Calculations on InP with DFT (PBE) yield a computed Eg^dir of 0.677 eV. In experiments on InP (F-43m), the band gap is 1.34 eV (298 K). With DFT (PBEsol), we obtain for AlCuAu2 [I-4m2, no. 119] (remark: without LO-TO splitting) a highest-frequency Γ mode without LO–TO splitting of 227 cm^-1. With DFT (PBEsol), we obtain for In [I4/mmm] (at 1.5 GPa) a resistivity–mean free path product in the basal plane of 6.439 10⁻¹⁶ Ω m² and a c-axis resistivity–mean free path product of 7.367 10⁻¹⁶ Ω m². With DFT (PBEsol), we obtain for Na2O [Fm-3m] (remark: doubtful) an orientationally averaged effective hole mass (harmonic average) of 4.755 m_0. Calculations on low cristobalite (SiO2) (pressurized to 3 GPa) with DFT (PBEsol) yield a relative volume change of -15.85 %. Calculations on Rb [Im-3m, no. 229] (-0.8% equibiaxial strain in (001)) with r2SCAN meta-GGA (remark: doubtful: the k-mesh, or the interpolation on it, may be too coarse) yield a strain energy per atom of -0.066 meV/atom and an average in-plane stress (tensile positive) of 0.003 GPa. With PBEsol on HSE06 bands with spin–orbit coupling, we obtain for ZnBeS2 [P3m1, no. 156] a basal-plane hole mobility at 300 K of 60.62 cm²/Vs, a hole mobility parallel to c at T = 300 K of 36.66 cm²/Vs, a longitudinal hole mobility μh (along the stress, T = 300 K) of 36.66 cm²/Vs and an average hole mobility perpendicular to the stress at 300 K of 60.62 cm²/Vs. With DFT (PBE), we obtain for B3 AlP (pressurized to 4.5 GPa) a computed Eg^dir of 3.514 eV. When AlP (F-43m) at ambient pressure is measured, the smallest direct gap is 3.62 eV (experimental value from Madelung's handbook).